Calculated properties

Formula, Theory, Result, measured
half-Heusler NiSbTi, revPBE, cell parameter a 5.987 angstrom, a = 5.878 Å (diffraction)
cubic Li2S, r2SCAN+D4, volume 15.2 Å³ per atom, volume = 15.62 Å³/atom (diffraction)